First-principles data

Sr2Au3Cd (Cm, No. 8) by r²SCAN -> atomic volume 25.5 Å3/atom
KSrTiRuO6 (F-43m, No. 216) by r2SCAN+rVV10 -> atomic volume 11.8 Å3/atom
lithium aluminum disulfide (LiAlS2) (Pmc21, No. 26) by HSEsol -> atomic volume 19.3 Å3/atom
Ni3HgN (Pm-3m, No. 221) by r²SCAN -> atomic volume 11.3 Å3/atom
D03 YMg3 (Fm-3m) by GGA-PBEsol -> atomic volume 23.9 Å3/atom
Ta5Co3Sn4 (P-43m, No. 215) by r²SCAN -> atomic volume 18.9 Å3/atom
YIr3 (Pm-3m, No. 221) by GGA-PBE -> atomic volume 16.6 Å3/atom
BaNi2P4 (Cmce) by r²SCAN -> atomic volume 17.6 Å3/atom
TaIr3 (P63/mmc, No. 194) by r²SCAN -> atomic volume 14.8 Å3/atom [measured: TaIr3 (Pm-3m): volume = 14.70 Å³/atom (diffraction)]
LiAg2F6 (C2/c) by r²SCAN -> atomic volume 13.0 Å3/atom
SrNi5As3 (Cmcm, No. 63) by r²SCAN -> atomic volume 14.9 Å3/atom
Ac2PtSi3 (P6/mmm, No. 191) by r²SCAN -> atomic volume 23.7 Å3/atom
VGa3 (I4/mmm, No. 139) by GGA-PBE -> atomic volume 14.9 Å3/atom
AgFe3O6 (R3, No. 146) by r2SCAN+U -> atomic volume 10.7 Å3/atom
NaMnF3 (P1) by r²SCAN -> atomic volume 13.1 Å3/atom [measured: NaMnF3 (Pnma): volume = 12.76 Å³/atom (diffraction)]
Ca2MnWO6 (R3, No. 146) by r2SCAN+U -> atomic volume 12.3 Å3/atom